DFT results

Task: estimate the GGA-PBEsol result for ordered Sn0.125Si0.875 (space group Pm) (+0.5% biaxial strain parallel to (001)).
Answer: energy relative to the unstrained structure 0.478 meV/atom and ⟨σ∥⟩ (tension positive) 0.824 GPa

Task: estimate the GGA-PBEsol result for InWO3 (space group Pm-3m) (initially R-3c).
Answer: E − E(Pm-3m) -1.19 meV/atom

Q: What does MACE-MPA-0+D3(BJ) (machine-learned potential) give for LaLuO3 (space group P21/m)?
A: The enthalpy of formation is -3.75 eV atom⁻¹.

Q: What does GGA-PBE give for La4PbSb2 (space group I-42d) (+1.6% biaxial strain in the (001) plane)?
A: The average volume per atom is 34.1 Å3/atom.

Task: estimate the r²SCAN result for ordered CuGa0.5Al0.5O2 (space group P-3m1).
Answer: enthalpy of formation -1.89 eV atom⁻¹

Q: What does GGA-PBE give for Ca2BiTaO6 (space group Pmm2)?
A: The hole effective mass (harmonic mean over directions) is 1.137 mₑ.

Q: What does LDA give for TiO2(B) (space group C2/m) (+1.5% biaxial strain parallel to (001))?
A: The calculated electronic band gap is 2.77 eV.
Measurements on TiO2 (TiO2 (B), C2/m) find a band gap of 3.0 eV (n-type).

Q: What does GGA-PBE give for Li6CdCl8 (space group Fm-3m)?
A: The electron effective mass m* is 0.49 mₑ.

Task: estimate the GGA-PBE result for Al7As4Sb3 (space group R3m) (+0.5% biaxial strain in the (0001) plane).
Answer: ε⊥ (normal to the (0001) plane) -0.250 %

Task: estimate the GGA-PBE result for Al2PAs (space group P3m1) (on the lattice of Ga2PAs).
Answer: elastic stiffness c33 153.0 GPa, elastic stiffness c44 34.43 GPa, ν_VRH 0.260, polycrystalline longitudinal sound velocity 6.583 km/s, polycrystalline shear wave velocity 3.751 km/s and elastic-constant Debye temperature TD 441.4 K

Task: estimate the GGA-PBEsol result for low quartz (SiO2).
Answer: average volume per atom 12.8 Å3/atom
As measured, it has a volume of 12.58 Å³/atom (diffraction).

Task: estimate the PET-OMat-S (machine-learned potential) result for Co2NBr (space group P3m1).
Answer: VRH shear modulus G 28.02 GPa, Young's modulus E in the Hill approximation 70.71 GPa, elastic stiffness c11 133.9 GPa, elastic stiffness c12 75.00 GPa, elastic stiffness c13 15.62 GPa and elastic stiffness c33 49.28 GPa